| compound | space group | system | theory | cell volume per atom [Å³ per atom] | experiment |
|---|---|---|---|---|---|
| β-AgI | #186 | 4 GPa | PBEsol | 30.6 | AgI (P63mc) at ambient pressure: volume 34.03 Å³/atom (diffraction) |
| xenotime YPO4 | I41/amd | - | PBE | 12.3 | volume 11.94 Å³/atom (diffraction) |
| CsCl-type LiAg | #221 | - | PBEsol | 15.0 | volume 15.90 Å³/atom (diffraction) |
| half-Heusler LiGaSi | - | - | PBEsol+D3 | 16.5 | volume 18.83 Å³/atom (diffraction) |
| AuPd2In | #156 | - | rVV10 | 18.4 | - |
| AlB2-type ZrB2 | - | - | PET-OMAD-S (machine-learned potential) | 10.1 | volume 10.18 Å³/atom (diffraction) |
| BaCd | #221 | - | LDA | 33.5 | - |
| AgRh3 | #221 | - | PET-OMAD-S (machine-learned potential) | 14.2 | - |
| hexagonal diamond Si | - | - | PBE | 20.5 | Si (Fd-3m): volume 20.02 Å³/atom (diffraction) |
| SrIn4 | #139 | - | PBEsol | 28.5 | - |
| ScGaN2 | P3m1 | - | PET-OMat-S (machine-learned potential) | 13.2 | - |
| CsCl-type RuAl | - | +2.4% isotropic strain within the (001) plane | r2SCAN | 13.6 | unstrained RuAl (Pm-3m): volume 13.39 Å³/atom (diffraction) |
| Na2Te | #225 | - | PET-OMat-S (machine-learned potential) | 32.9 | volume 32.60 Å³/atom (diffraction) |
| O3-NaRhO2 | #166 | -4.5% isotropic strain within the (0001) plane | PET-OMat-S (machine-learned potential) | 10.6 | unstrained NaRhO2 (R-3m): volume 10.75 Å³/atom (diffraction) |
| VTaSi2 | P-6m2 | - | PBE | 19.9 | - |
| YScAlN3 | #156 | - | r2SCAN | 11.4 | - |